Computed values

Within HSE06, RbTbZn2S4 in P-3m1 (remark: 4f levels left out) is found to have a calculated bandgap energy of 2.89 eV.
U2N2S in P-3m1 was studied in r²SCAN, where its calculated bandgap energy equals 0.00 eV.
Within r²SCAN, Y3GaO6 in Cmc21 is found to have a calculated bandgap energy of 4.42 eV. As measured, Y3GaO6 (Cmc21) has a band gap of 5.49 eV (powder, UV-visible absorption).
GaMoO3 in R-3 was studied in HSE06, where its calculated bandgap energy equals 3.32 eV.
Within HSE06, RbAuO2 in Cmcm is found to have a calculated bandgap energy of 3.35 eV.
Within r2SCAN+U, MnTiO4 in Cmmm is found to have a calculated bandgap energy of 0.75 eV.
TiNi4P2 in P42/mnm was studied in r²SCAN, where its calculated bandgap energy equals 0.00 eV.
Si2O3(SO4) in C2 was studied in r2SCAN0, where its calculated bandgap energy equals 8.76 eV.
Within HSEsol, In4SnTeBr4 in I4/m is found to have a calculated bandgap energy of 1.29 eV.
Bi5Cu4S10 in C2/m was studied in r²SCAN, where its calculated bandgap energy equals 0.00 eV.
Within r²SCAN, ZnScInS4 in Imma is found to have a calculated bandgap energy of 1.67 eV.
Within PBE, KLu3Au2O6 in R-3m is found to have a calculated bandgap energy of 2.37 eV.
LiCa2CuN2 in Pmmm was studied in r²SCAN, where its calculated bandgap energy equals 0.53 eV.
Ba4Ir3Ge5 in R3 was studied in PBE, where its calculated bandgap energy equals 0.00 eV.
Within HSE06, ScZrTi2N5 in Cm is found to have a calculated bandgap energy of 2.28 eV.
LiCrSe2 in Fd-3m was studied in r²SCAN, where its calculated bandgap energy equals 1.04 eV.
Within HSE06, BeGeAs2 in I-42d is found to have a calculated bandgap energy of 1.30 eV.
Li4SbS2I3 in P21 was studied in HSE06, where its calculated bandgap energy equals 2.67 eV.
Within rev-vdW-DF2, NaGeP in P63mc is found to have a calculated bandgap energy of 0.56 eV.
Sr3TiO5 in P4/mmm (start: r²SCAN) was studied in GW (G0W0 from r2SCAN), where its calculated bandgap energy equals 4.28 eV.
Within HSE06, TlI-type silver chloride is found to have a calculated bandgap energy of 1.86 eV. In experiments on AgCl (Fm-3m), the band gap is 3.2 eV (298 K).
CdSc2S4 in Fd-3m was studied in HSEsol, where its calculated bandgap energy equals 1.83 eV. Experiment gives it an optical gap of 2.3 eV (spinel, optical absorption).
Within HSE06, Hf5Sn2Te3Se9 in Pm is found to have a calculated bandgap energy of 0.90 eV.
Rb2Li4UO6 in P-3m1 was studied in HSE06, where its calculated bandgap energy equals 4.04 eV.
Rb2AlS2I in Ama2 was studied in an optimally tuned hybrid with spin-orbit coupling, where its calculated bandgap energy equals 6.31 eV.
LiLuOS in P4/nmm was studied in r2SCAN+rVV10, where its calculated bandgap energy equals 3.40 eV.
B2SeS in P2/m was studied in HSE06, where its calculated bandgap energy equals 2.63 eV.
CsNaBr2 in P4/mmm was studied in r2SCAN+rVV10, where its calculated bandgap energy equals 3.78 eV.
Within HSE06, lutetium oxychloride (LuOCl) in R-3m is found to have a calculated bandgap energy of 6.06 eV.
Within r2SCAN+rVV10, cubic cadmium telluride is found to have a calculated bandgap energy of 1.15 eV. In the lab, it shows a band gap of 1.5 eV (sphalerite, at Γ).
Within HSE06, GaCrSe3 in Pnma is found to have a calculated bandgap energy of 1.92 eV.
Within PBE, Mn3IrPd2 in P4/mmm is found to have a calculated bandgap energy of 0.00 eV.